Calculated properties

compound & space group & expt. & functional & remark & atomic volume [Å³ per atom] \\
\hline
rhombohedral K$_{2}$Ca(CO$_{3}$)$_{2}$ & R-3m & volume = 13.83 Å³/atom (diffraction) & vdW-DF2 & - & 14 \\
T′-phase Nd$_{2}$CuO$_{4}$ & - & volume = 13.45 Å³/atom (20 K, diffraction) & vdW-DF2 & - & 15 \\
monoclinic Pb$_{3}$Bi(PO$_{4}$)$_{3}$ & Cc & - & vdW-DF3-opt2 & - & 15 \\
rock-salt FeO & - & volume = 10.12 Å³/atom (298 K, diffraction) & revTPSS & - & 10 \\
claudetite (As$_{2}$O$_{3}$) & P2$_{1}$/c & volume = 16.25 Å³/atom (100 K, diffraction) & r²SCAN & - & 16 \\
monoclinic LaNbO$_{4}$ & - & volume = 13.85 Å³/atom (diffraction) & RPBE & - & 15 \\
monoclinic Bi$_{7}$O$_{5}$F$_{11}$ & C2 & volume = 14.85 Å³/atom (293 K, diffraction) & LDA & - & 14 \\
cubic PrB$_{6}$ & Pm-3m & volume = 10.00 Å³/atom (diffraction) & GGA-PBE & - & 10 \\
cubic Laves phase NdIr$_{2}$ & - & volume = 18.33 Å³/atom (diffraction) & revPBE & - & 19 \\
RuO2 & P42/mnm & volume = 10.45 Å³/atom (diffraction) & GGA-PBE & - & 11 \\
IrSe2 & Pnma & volume = 19.35 Å³/atom (diffraction) & OFR2 & - & 20 \\
hexagonal TbInO$_{3}$ & P6$_{3}$cm & volume = 14.14 Å³/atom (273 K, diffraction) & optB86b-vdW & - & 14 \\
trigonal MnI$_{2}$ & P-3m1 & - & revTPSS & it relaxed far from the starting structure & 42 \\
tetragonal Cu$_{4}$O$_{3}$ & I4$_{1}$/amd & volume = 12.09 Å³/atom (diffraction) & GGA-PBEsol & - & 12 \\
zinc-blende BN & - & volume = 5.91 Å³/atom (diffraction) & rev-vdW-DF2 & - & 6 \\
beta-ThSi$_{2}$ & - & volume = 20.38 Å³/atom (diffraction) & OFR2 & - & 20 \\
orthorhombic Ta$_{3}$N$_{5}$ & - & volume = 12.73 Å³/atom (diffraction) & LDA & - & 12 \\
skutterudite CoSb$_{3}$ & - & volume = 23.69 Å³/atom (diffraction) & GGA-PBEsol & - & 23 \\
zinc-blende CdSe & - & CdSe (P63mc): volume = 28.05 Å³/atom (diffraction) & r2SCAN+rVV10 & - & 28 \\
epsilon-FeSi & - & - & GGA-PBEsol & - & 11 \\
vacancy-ordered double perovskite Rb2SnBr6 & Fm-3m & - & r2SCAN+D3 & - & 33 \\
monoclinic NiWO$_{4}$ & P2/c & volume = 10.65 Å³/atom (diffraction) & LAK & - & 11 \\
ZrPd & Cmcm & - & HSE06+D3 & - & 18 \\
rock-salt MgS & Fm-3m & volume = 17.61 Å³/atom (diffraction) & PBEsol, at 300 K with vibrations, on the crystal relaxed again in that & - & 18 \\
orthorhombic CsDyCdSe$_{3}$ & Cmcm & volume = 31.00 Å³/atom (153 K, diffraction) & BEEF-vdW & - & 33 \\
cubic LaV$_{2}$Al$_{20}$ & Fd-3m & volume = 16.99 Å³/atom (diffraction) & BEEF-vdW & - & 17 \\
tetragonal CsAuI$_{3}$ perovskite & I4/mmm & volume = 41.49 Å³/atom (297 K, diffraction) & r2SCAN+D3 & - & 41 \\
baghdadite (Ca$_{3}$ZrSi$_{2}$O$_{9}$) & - & volume = 13.05 Å³/atom (diffraction) & HSE06+D3 & - & 13 \\
calcite-type CoCO$_{3}$ & - & volume = 9.39 Å³/atom (diffraction) & GGA-PBEsol & - & 9 \\
phenacite-type Li$_{2}$MoO$_{4}$ & - & volume = 13.49 Å³/atom (150 K, diffraction) & revPBE+D3 & - & 13 \\
B19 MoPt & - & - & HSEsol & - & 15 \\
KNb3O8 & Cmcm & volume = 14.91 Å³/atom (diffraction) & r2SCAN0 & - & 15 \\